At the vdW-DF-cx level, InSc6YN8 [Cmmm] (+4.5% (001) biaxial strain) shows a volume of 13 Å³ per atom. According to PET-MAD-S 1.6 (machine-learned potential), NiRuGe2 [P21] (+0.5% (010) biaxial strain) has a volume of 13 Å³ per atom. According to DFT (PBEsol), Bi2Hf3S3 [P-62m] has a volume of 23 Å³ per atom. At the DFT (PBEsol) level, alpha-tungsten diphosphide (uniaxially strained by -3% along [010]) shows a volume of 14 Å³ per atom. Measurements on unstrained WP2 (C2/m) find a volume of 14.60 Å³/atom (diffraction). According to DFT (PBE), Sn3Se2 [P21/m] has a volume of 29 Å³ per atom. At the MACE-MPA-0 (machine-learned potential) level, FeSi-type RuGe shows a volume of 15 Å³ per atom. According to DFT (PBE), ordered Sc0.5Al0.5N [C2/m] has a volume of 12 Å³ per atom. According to DFT (PBEsol), Sn7S2Se5 [R-3m] has a volume of 26 Å³ per atom. According to SCAN, Pd2BaPGe [P4mm] has a volume of 20 Å³ per atom. At the MACE-MPA-0 (machine-learned potential) level, Ni4CdZnO8 [F-43m] shows a volume of 11 Å³ per atom. According to revPBE, rock-salt PbSe [Fm-3m] has a volume of 31 Å³ per atom. Measurements on it find a volume of 28.67 Å³/atom (298 K, diffraction). At the GFN1-xTB (tight binding) level, laitakarite (Bi4Se3) (+1.6% (0001) biaxial strain) shows a volume of 28 Å³ per atom. When unstrained Bi4Se3 (R-3m) is measured, the volume is 30.08 Å³/atom (diffraction).